Al4Sr [#139] by GGA-PBE => V/N 22.4 Å3/atom
ordered Mg0.5Zn0.5S [#8], under biaxial strain of -1.2% in the (001) plane by r²SCAN => V/N 20.7 Å3/atom
GaAlN2 [P4/mmm], +1.6% biaxial strain in the (001) plane, other dimensions held by GGA-PBEsol => static k value 38.6
Sn2PbSi5 [Pm] by GGA-PBE => V/N 26.3 Å3/atom
FePtNi6 [P4/mmm], +2.25% shear strain between [100] and [001] by r²SCAN => mean density of states in a window of roughly ±0.2 eV centred on EF 0.963 states/eV per atom, spin polarization around the Fermi energy -66.98 %, maximum atom-resolved spin moment 3.099 Bohr magnetons
CsPbI3 [Pm-3m] by PET-OMat-S (machine-learned potential) => V/N 52.3 Å3/atom [observed: CsPbI3 (Pnma): volume 44.39 Å³/atom (293 K, diffraction)]
B2CoFe [#11], +3% uniaxial strain parallel to [100] by DFT-LDA => total magnetic moment per atom 0.26 Bohr magnetons per atom
AlGa2In3Sb6 [#8], under biaxial strain of -0.75% in the (001) plane by MACE-MPA-0+D3(BJ) (machine-learned potential) => E(ε) − E(0) 1.118 meV atom⁻¹, mean in-plane stress σ∥ (positive = tensile) -0.762 GPa
FeNi [#187], -0.8% uniaxial strain parallel to [1-100] by GGA-PBE => V/N 11.3 Å3/atom [observed: unstrained FeNi (P4/mmm): volume 11.49 Å³/atom (diffraction)]
GeSSe, freestanding sheet, both in-plane lattice constants changed by -1.6% by GGA-PBE => E(ε) − E(0) 6.262 meV atom⁻¹, average in-plane stress σ2D (+ tensile, − compressive) -1.601 N/m
MnPd [#187] by RPBE (remark: not the ground state) => formation energy -0.12 eV per atom
Bi2O3 [#43], under biaxial strain of +1% in the (010) plane by GGA-PBEsol => V/N 16.6 Å3/atom [observed: unstrained Bi2O3 (P-421c): volume 16.91 Å³/atom (diffraction)]